{"formula": "MgCdHF3", "sg": "No. 63", "xc": "PBEsol", "calculated min. direct gap [eV]": 4.516}
{"formula": "HgZnSe2", "sg": "P3m1", "xc": "r²SCAN0", "calculated min. direct gap [eV]": 1.584}
{"formula": "Sr2SCl2", "sg": "No. 72", "xc": "PBE+D3(BJ)", "calculated min. direct gap [eV]": 2.950}
{"formula": "calcium sulfate (CaSO4)", "sg": "No. 216", "case": "uniaxial [001] strain of +0.5%", "xc": "HSE06@PBE", "calculated min. direct gap [eV]": 6.684}
{"formula": "HfSnS4", "sg": "No. 82", "xc": "LAK", "calculated min. direct gap [eV]": 2.267}
{"formula": "AlBN2", "sg": "P3m1", "xc": "PBE+SOC", "calculated min. direct gap [eV]": 5.040}
{"formula": "tin monoselenide (SnSe)", "case": "atomically thin sheet", "xc": "PBEsol", "calculated min. direct gap [eV]": 0.656}
{"formula": "ordered Na0.6K0.4F", "sg": "No. 166", "xc": "PBE", "calculated min. direct gap [eV]": 6.195}
{"formula": "ordered Sn0.5Si4.5C", "sg": "No. 143", "case": "+2% biaxial strain in (0001), no Poisson relaxation", "xc": "HSE06@PBE", "calculated min. direct gap [eV]": 1.811}
{"formula": "ZrSSe", "sg": "No. 11", "xc": "HSE06@PBE", "calculated min. direct gap [eV]": 1.399}
{"formula": "Y2CdSe4", "sg": "No. 156", "xc": "B3LYP", "calculated min. direct gap [eV]": 1.647}
{"formula": "cubic SrTiO3", "sg": "Pm-3m", "case": "+1% uniaxial strain along [001]", "xc": "r2SCAN", "calculated min. direct gap [eV]": 2.715, "experiment": "unstrained SrTiO3 (Pm-3m): smallest direct gap 3.74 eV (photoelectrolysis quantum efficiency)"}
{"formula": "ScPb2SbO6", "sg": "No. 123", "case": "under biaxial strain of +1.2% in the (100) plane", "xc": "HSE06", "calculated min. direct gap [eV]": 3.344}
{"formula": "lead(II) oxide (PbO)", "case": "atomically thin sheet, in-plane εxx = εyy = +1.5%", "xc": "HSE06@PBE", "calculated min. direct gap [eV]": 3.952}
{"formula": "Pb2STe", "sg": "Pm", "xc": "PW91", "calculated min. direct gap [eV]": 0.617}
{"formula": "beta-silicon carbide", "case": "P = 10 GPa", "xc": "GW (G0W0 from PBE)", "calculated min. direct gap [eV]": 5.657, "experiment": "SiC (cubic, F-43m) at ambient pressure: smallest direct gap 6.0 eV (300 K)"}
{"formula": "anatase HfO2", "sg": "I41/amd", "case": "-1% biaxial strain in the (001) plane", "xc": "PBE0@PBE", "calculated min. direct gap [eV]": 7.361, "experiment": "unstrained HfO2 (monoclinic, P21/c): smallest direct gap 5.61 eV (powder, 300 K, diffuse reflectance)"}
{"formula": "2H-tin disulfide", "sg": "No. 164", "xc": "GW (G0W0 from PBE)", "calculated min. direct gap [eV]": 2.500, "experiment": "smallest direct gap 2.88 eV (CdI2 type, single crystal, forbidden direct transitions, optical absorption)"}
{"formula": "InGaPAs", "sg": "No. 6", "xc": "LDA", "calculated min. direct gap [eV]": 0.218}
{"formula": "ordered Hf0.25Ti0.75O2", "sg": "No. 115", "case": "under biaxial strain of +1% in the (100) plane", "xc": "PBE", "calculated min. direct gap [eV]": 2.272}
{"formula": "AgHgBiS3", "sg": "No. 9", "xc": "HSE06@PBE", "calculated min. direct gap [eV]": 2.322}
{"formula": "Al3BN4", "sg": "No. 156", "case": "P = 6 GPa", "xc": "HSE06@PBE", "calculated min. direct gap [eV]": 6.296}
{"formula": "Sn2GeSi3N8", "sg": "No. 6", "case": "-3% biaxial strain in (010), no Poisson relaxation", "xc": "PBE0@PBE", "calculated min. direct gap [eV]": 4.251}
{"formula": "Sn4S5Se3", "sg": "Pm", "case": "Pm order with 54% unlike pairs", "xc": "HSEsol", "calculated min. direct gap [eV]": 1.428, "experiment": "SnS1.25Se0.75 (alloy, P-3m1): optical gap 1.71 eV (300 K, piezoreflectance)"}